PET-MAD-S 1.6+D3(BJ) (machine-learned potential) run on In4PAs2Sb in Cm, No. 8 finished: V/N = 28.8 Å³/atom
GFN1-xTB (tight binding) run on SnSi2Ge3 in I-4m2, No. 119, (001) plane strained biaxially by -3% finished: V/N = 23.9 Å³/atom
PET-OMat-S (machine-learned potential) run on rock-salt lanthanum monosulfide in Fm-3m, No. 225, (001) plane strained biaxially by +1% finished: V/N = 25.8 Å³/atom; vs experiment: unstrained LaS (Fm-3m): volume 25.08 Å³/atom (diffraction)
SevenNet-0 (machine-learned potential) run on KNaNiF4 in I4mm finished: V/N = 14.7 Å³/atom
SevenNet-0 (machine-learned potential) run on Cd2ZnSeTe2 in Imm2, No. 44, (100) plane strained biaxially by +3% finished: V/N = 32.7 Å³/atom
PBE run on Hf2Si6C5Ge3 in P3m1, No. 156 finished: V/N = 14.7 Å³/atom
PBEsol run on NaLaZr2O6 (sodium lanthanum zirconium oxide) in Fm-3m, No. 225 finished: V/N = 13.9 Å³/atom
r2SCAN+rVV10 run on platinum diarsenide in P-3m1, No. 164 finished: V/N = 18.3 Å³/atom; vs experiment: PtAs2 (Pa-3): volume 17.70 Å³/atom (diffraction)
PBE run on calcium carbonate in Pnma, No. 62 finished: V/N = 12.9 Å³/atom; vs experiment: volume 12.52 Å³/atom (diffraction)
LDA run on smithsonite (zinc carbonate), under 5 GPa finished: V/N = 8.7 Å³/atom; vs experiment: ZnCO3 (R-3c) at ambient pressure: volume 9.39 Å³/atom (diffraction)
MACE-MPA-0 (machine-learned potential) run on CdV2O6 in Fm-3m finished: V/N = 11.8 Å³/atom; vs experiment: CdV2O6 (C2/m): volume 12.01 Å³/atom (diffraction)
MACE-MPA-0 (machine-learned potential) run on Fe2GeSi in P-6m2, No. 187, (0001) plane strained biaxially by +3% finished: V/N = 14.1 Å³/atom